Calculated properties

As measured, In0.75Al0.25P (alloy, P63mc) has a band gap of 2.05 eV (nanostructure, 300 K, cathodoluminescence).
Task: estimate the HSE06@PBE result for an ordered In0.75Al0.25P(11-20) slab (space group P3m1) (8.1 Å slab).
Answer: theoretical band gap 2.44 eV

Task: estimate the DFT (r2SCAN) result for V_Nb× in TaNb2Al9 (space group Immm) (36-atom simulation cell).
Answer: mean outward shift of the defect site's first shell of neighbours -0.028 Å and largest shift of a host atom 0.120 Å

Q: What does PBE+D3(BJ) give for Cl_S (site 1 of 2) in nickel phosphorus trisulfide (space group C2/m) (1/18 substitution) (remark: doubtful)?
A: The net spin moment of the cell is 0.086 μB and the largest spin moment on one atom is 1.080 μB.

Task: estimate the DFT-PBE result for a LuY(10-10) slab (space group R-3m) (4.0 Å slab).
Answer: density of states within about 0.2 eV of the Fermi level 2.365 states/eV per atom

Q: What does HSE06+D3(BJ) give for V_Te× in zinc orthotellurate (space group R3) (40-atom simulation cell) (remark: doubtful)?
A: The theoretical widest gap near the Fermi level is 1.252 eV.

Q: What does DFT (LDA) give for ZrSnS4 (space group Imma)?
A: The volume is 22.4 Å³ per atom.

Task: estimate the WC result for TiS (space group P-6m2).
Answer: theoretical band gap 0.00 eV

Q: What does DFT-PBEsol give for CsHgBr3 (space group P63/mmc)?
A: The density is 5.501 g/cm³, the mean distance to the nearest neighbour is 3.017 Å, the lattice constant a is 7.641 Å, the lattice constant c is 6.844 Å and the mean distance from Hg to its 6 nearest neighbours is 2.816 Å.